Computed values

At the r2SCAN meta-GGA level, tetragonal yttrium cobalt germanide (YCoGe) (space group P4/nmm) shows a calculated band gap of 0.00 eV. In the lab, YCoGe (Pnma) shows a band gap of 0 eV (a metal, no gap). At the DFT (PBEsol) level, tetragonal intermetallic TaZnGa2 (space group P4/mmm) shows a calculated band gap of 0.00 eV.